Computed values

MgZn2O3 (space group P63mc) was studied in PBE0@PBE, where its theoretical VBM–CBM gap equals 3.95 eV. Measurements on MgZn2O3 (alloy, P63mc) find a band gap of 3.99 eV (film, optical transmission).

ScZnAlO4 (space group R3m) (-1% biaxial strain in the (0001) plane) was studied in DFT (PBEsol), where its V/N equals 10.6 Å^3/atom.

trigonal ZrMoN₂ (space group P3m1) (+3.38% [0001]/[11̄00] shear strain) was studied in LAK, where its electronic density of states near the Fermi level (within about 0.4 eV) equals 0.412 states/eV per atom.

rhombohedral ordered W₀.₇₅Mo₀.₂₅ (space group R3̄m) (ε_biax = +2.4% in the (112̄0) plane) was studied in PET-MAD-S 1.6 (machine-learned potential), where its V/N equals 16.3 Å^3/atom.

Within DFT (PBEsol), trigonal ordered Mg₀.₅Zn₀.₅O (space group P3m1) (ε_biax = +3% in the (0001) plane) is found to have an out-of-plane strain normal to (0001) of -4.415 %.

Within DFT (PBEsol), ZrGeSi (space group F222) is found to have a formation energy per atom of -0.64 eV/atom.

Within GW (G0W0 from PBE), rhombohedral ordered Sc₀.₅In₀.₅N (space group R3̄m) (ε_biax = +1% in the (0001) plane) is found to have a theoretical lowest direct bandgap of 2.807 eV.

Within DFT (PBE), cubic tungstia (remark: without LO-TO splitting) is found to have a maximum zone-center phonon frequency (no LO-TO splitting) of 549 cm^-1.